First-principles data

[B3LYP] AlB2-type TaB2 (space group P6/mmm): c33 = 422 GPa, c44 = 188 GPa, c66 = 230 GPa
[revPBE] tetragonal LaOCl: formation energy from the elements = -3.03 eV/atom; vs experimental value: formation enthalpy = -1011 kJ/mol
[PET-OMATPES (a learned potential that was trained on r²SCAN), at its own relaxed structure and not DFT's] rhombohedral Bi2Se3: cell volume per atom = 30.3 Å³/atom; vs experimental value: volume = 28.38 Å³/atom (diffraction)
[r²SCAN+rVV10] Ti2SnC MAX phase: bulk modulus = 151 GPa; vs experimental value: bulk modulus = 152 GPa (211 MAX phase, hexagonal, powder, 300 K, high-pressure synchrotron XRD in DAC)
[BLYP] LiTi2O4 spinel: cell volume per atom = 11.1 Å³/atom; vs experimental value: volume = 10.55 Å³/atom (diffraction)
[r2SCAN] monoclinic K3Ta2AsSe11 (space group No. 9): computed band gap = 1.47 eV
[LDA] orthorhombic Cs2CdGe3Se8 (space group No. 19): unit cell dimension a = 7.562 Å, unit-cell parameter b = 12.070 Å, cell parameter along the c axis = 17.496 Å; vs experimental value: a = 7.705, b = 12.682, c = 17.821 Å (293 K, diffraction, on the paper's own axes)
[PET-OMat (a learned potential that was trained on PBE), at its own relaxed structure and not DFT's] hexagonal NbCo3 (space group No. 186): formation energy from the elements = -0.09 eV/atom; vs experimental value: NbCo3 (phase not stated): formation enthalpy = -14.1 kcal/mol, or -0.153 eV/atom (298 K)